Formula & Space group & expt. & Method & Remark & net magnetic moment μ [Bohr magnetons per atom] \\
\hline
Ta$_2$Te$_3$Se & Cm, no. 8 & - & r2SCAN+D4 & - & 0.00 \\
Fe$_5$Al$_4$O$_2$N$_3$ & P$\bar{4}$m2, no. 115 & - & DFT (r2SCAN) & the magnetic order is undecided & 1.02 \\
germanium monosulfide & P2$_1$/m, no. 11 & - & r2SCAN+D4 & - & 0.00 \\
ScCo & Pm$\bar{3}$m, no. 221 & - & DFT (r2SCAN) & - & 0.00 \\
niobium pentoxide & I$\bar{4}$m2, no. 119 & - & DFT (r2SCAN) & - & 0.00 \\
LiTa$_2$B$_6$ & P6/mmm, no. 191 & - & DFT (r2SCAN) & - & 0.00 \\
HfTcSi$_2$ & Pbam, no. 55 & - & DFT (r2SCAN) & - & 0.00 \\
Hg2PdAu2F18 & P-3 & - & r2SCAN+rVV10 & - & 0.00 \\
ScBS$_3$ & R$\bar{3}$, no. 148 & - & DFT (r2SCAN) & - & 0.00 \\
DyOBr & P4/nmm, no. 129 & saturation moment per atom = 3.067 μB (tetragonal layered, DyOCl-type, single crystal, in a saturating field, 2 K, isothermal magnetisation) & DFT (r2SCAN) & 4f moments left out & 0.00 \\
Y$_4$GaSe$_8$ & F$\bar{4}$3m, no. 216 & - & r2SCAN+rVV10 & - & 0.00 \\
Sc$_5$Hf$_2$Ta$_3$Os$_{10}$ & I4/mmm, no. 139 & - & DFT (PBEsol) & - & 0.00 \\
gallium vanadate & C222$_1$, no. 20 & - & r2SCAN+U & - & 0.00 \\
LiWO2 & P-1 & - & DFT (r2SCAN) & - & 0.00 \\
tetragonal Ca5Cu4AuN5 & P42/m & - & DFT (r2SCAN) & - & 0.00 \\
TaIrSn & P-4m2 & - & DFT (r2SCAN) & - & 0.00 \\
Ru$_9$Rh$_6$PdAu$_8$ & P31m, no. 157 & - & DFT (r2SCAN) & - & 0.00 \\
Ag$_5$AuSc$_2$Sb$_4$S$_{12}$ & P$\bar{1}$, no. 2 & - & r2SCAN+rVV10 & - & 0.00 \\
NaGaS$_2$ & P3m1, no. 156 & - & DFT (r2SCAN) & - & 0.00 \\
LiBC$_7$ & Pmmm, no. 47 & - & DFT (r2SCAN) & - & 0.00 \\
La4NiS3 & P2/c & - & DFT (r2SCAN) & - & 0.00 \\
Y8HfN8F2 & R3m & - & r2SCAN+rVV10 & - & 0.00 \\
Na3LuY2(P2S6)3 & P21 & - & r2SCAN+rVV10 & - & 0.00 \\
K3La2V3O12 & Ia-3d & - & DFT (r2SCAN) & - & 0.00 \\
Mg$_4$W$_3$Mo$_2$N$_{10}$H$_2$ & P6$_3$/mmc, no. 194 & - & r2SCAN+rVV10 & - & 0.00 \\
Ho$_3$Sc$_2$Ga$_3$O$_{12}$ & Ia$\bar{3}$d, no. 230 & - & DFT (r2SCAN) & 4f moments left out & 0.00 \\
Zr2CN & P4/nmm & - & DFT (r2SCAN) & - & 0.00 \\
Lu4Mn4B13C3 & Pm & - & DFT (r2SCAN) & - & 0.00 \\
olivine-type NaLuSiO$_4$ & - & - & DFT (r2SCAN) & - & 0.00 \\
Cd$_{31}$TcTe$_{24}$Se$_8$ & Cmm2, no. 35 & - & r2SCAN+rVV10 & - & 0.00 \\
cubic perovskite cesium magnesium chloride & - & - & r2SCAN+rVV10 & - & 0.00 \\
(NH$_4$)$_2$W$_3$(S$_2$)$_6$S & P31m, no. 157 & - & HSE06+D3 & - & 0.00 \\